Computed values

When orthorhombic CaYSiO3N (Pnma, orthorhombic) is calculated with HSE, the calculated smallest direct gap is 3.74 eV.

When PbCdTeO6 (P312) is calculated with HSE, the calculated smallest direct gap is 2.59 eV and the calculated band gap in the presence of spin-orbit coupling is 2.18 eV.

We ran HSE on Li2HgSiO4 (Pmn21) and found that its calculated smallest direct gap is 3.63 eV.

We ran r²SCAN on trigonal NaLi3Hf2N4 (P3m1, trigonal) and found that its calculated smallest direct gap is 1.55 eV.

When Pb2InTe2I (Cmcm) is calculated with HSE, the calculated smallest direct gap is 0.57 eV.

We ran r²SCAN+U on pyrochlore yttrium dititanate and found that its calculated smallest direct gap is 3.47 eV.

We ran HSE on rhombohedral SrNdAlGeO6 (R3, rhombohedral) (remark: 4f levels left out) and found that its calculated smallest direct gap is 5.56 eV and its calculated band gap in the presence of spin-orbit coupling is 5.51 eV.

When Cu2ZnGeTe4 (I-42m) is calculated with HSE, the calculated smallest direct gap is 0.52 eV and the calculated band gap in the presence of spin-orbit coupling is 0.17 eV.

We ran HSE on monoclinic Be2AlSbTe2 (Cc, monoclinic) and found that its calculated smallest direct gap is 2.35 eV and its calculated band gap in the presence of spin-orbit coupling is 1.92 eV.

When orthorhombic Cs2Ca2BiSb (Pmma, orthorhombic) is calculated with HSE, the calculated smallest direct gap is 2.11 eV and the calculated band gap in the presence of spin-orbit coupling is 1.63 eV.

We ran HSE on orthorhombic CuZn5S5Cl (Pmc2_1, orthorhombic) and found that its calculated smallest direct gap is 2.15 eV.

We ran r²SCAN on Ba5Nb2O9(O2) (C2/c) and found that its calculated smallest direct gap is 3.16 eV.

We ran HSE on orthorhombic BaAg2SnS4 (I222, orthorhombic) and found that its calculated smallest direct gap is 1.87 eV and its calculated band gap in the presence of spin-orbit coupling is 1.32 eV. When it is measured, the band gap is 1.88 eV (orthorhombic, single crystal).

When beta-silver gallium oxide is calculated with HSE, the calculated smallest direct gap is 1.94 eV and the calculated band gap in the presence of spin-orbit coupling is 1.78 eV. Experimentally, it has a band gap of 2.19 eV (powder) and a band gap of 2.2 eV (powder).

When Ca4Sb6O19 (I23) is calculated with HSE, the calculated smallest direct gap is 4.24 eV.

We ran HSE on trigonal RbInO2 (P3_121, trigonal) and found that its calculated smallest direct gap is 3.19 eV.

When rhombohedral Ag14Sb12O37 (R3, rhombohedral) is calculated with HSE, the calculated smallest direct gap is 1.22 eV.

When tetragonal Zn4PS2Br (I-4, tetragonal) is calculated with HSE, the calculated smallest direct gap is 2.91 eV and the ρ is 4.17 g/cm³.

When tetragonal HgBeTe2 (I-42d, tetragonal) is calculated with HSE, the calculated smallest direct gap is 1.90 eV and the calculated band gap in the presence of spin-orbit coupling is 1.59 eV.

When orthorhombic CrRhO3 (Pna2_1, orthorhombic) is calculated with HSE, the calculated smallest direct gap is 3.14 eV, the ρ is 6.97 g/cm³ and the decomposition energy (negative if stable) is 42 meV per atom.

When Cu2ScInO4 (P-3m1) is calculated with HSE, the calculated smallest direct gap is 3.11 eV, the calculated band gap in the presence of spin-orbit coupling is 2.12 eV, the ρ is 5.50 g/cm³ and the decomposition energy (negative if stable) is 3 meV per atom.

We ran HSE on monoclinic LiAgAl2TiSi3O12 (P2_1, monoclinic) and found that its calculated smallest direct gap is 5.36 eV.

We ran r²SCAN on orthorhombic La2Ir2O7 (Pnnm, orthorhombic) and found that its calculated smallest direct gap is 0.11 eV.

When hexagonal Na2LiSb (P6_3/mmc, hexagonal) is calculated with HSE, the calculated smallest direct gap is 1.36 eV.